Calculated properties

Compound; Space group; System; Method; Remark; Result; measured
HfNiGe2Si2; F222, #22; at 1.5 GPa; GGA-PBE; -; "a-axis length 4.994 Å; b-axis length 8.138 Å; c 9.161 Å; theoretical density 7.825 g cm⁻³; average nearest-neighbor distance 2.677 Å; d_min(Ge–first shell) 2.691 Å"; -
KNb4O5F; P4/mmm; -; r²SCAN; -; mean atomic volume 13.2 A^3/atom; volume 13.15 Å³/atom (diffraction)
FeCo2Pd; P4/mmm, #123; -; GGA-PBEsol; -; formation energy per atom 0.03 eV atom⁻¹; -
AuGaTe2; P-3m1, #164; -; r²SCAN+SOC; -; "average DOS within approximately ±0.2 eV of the Fermi level 0.433 states/eV per atom; average vF 6.903 10⁵ m/s"; -
Ge2SbBiTe5; P3m1, #156; -; r²SCAN+rVV10; -; mean atomic volume 30.7 A^3/atom; -
TaWAs2; Pmm2, #25; -; r²SCAN+SOC; -; computed Eg 0.00 eV; -
titanium(IV) chloride; P2/c, #13; -; rev-vdW-DF2; -; computed Eg 2.32 eV; -
Ni2ZnSi; Fm-3m, #225; -; PET-OMat-S (machine-learned potential); -; mean atomic volume 11.5 A^3/atom; -
NbSnSe4; -; atomically thin sheet, on the lattice of NbSnS4; WC; -; computed Eg 0.00 eV; -
YSc2InN4; I4/mmm, #139; +2.25% shear strain between [110] and [001]; GGA-PBEsol; -; conduction-band effective mass 0.30 m₀; -
CaSrRu2O6; Fm-3m; -; MACE-MPA-0 (machine-learned potential); without LO-TO splitting; maximum zone-center phonon frequency (no LO-TO splitting) 706 cm⁻¹; -
MoSnS3Se; P3m1, #156; -; r²SCAN; doubtful: it includes the strain energy of another functional's geometry; formation energy per atom -0.47 eV atom⁻¹; -
Cs2PbCdCl6; P4/mmm, #123; -; PW91; -; computed Eg 1.12 eV; -
ZrTiN2I2; Pmm2, #25; -2.4% uniaxial strain along [100]; PET-OMAD-S+D3(BJ) (machine-learned potential); -; mean atomic volume 20.5 A^3/atom; -
gallium(II) sulfide; -; atomically thin sheet; GGA-PBE; -; lowest Γ-point phonon frequency excluding acoustic modes (imaginary reported as negative) 68.56 cm⁻¹; -
cubic perovskite strontium cobaltite; Pm-3m, #221; -0.8% biaxial strain in the (001) plane; SCAN; -; "average DOS within approximately ±0.2 eV of the Fermi level 0.626 states/eV per atom; spin polarization ratio near the Fermi energy -69.14 %; maximum local spin moment 2.186 μB"; SrCoO3 (cubic perovskite, Pm-3m): ordered moment 2.5 μB (single crystal, for Co, high-pressure synthesis)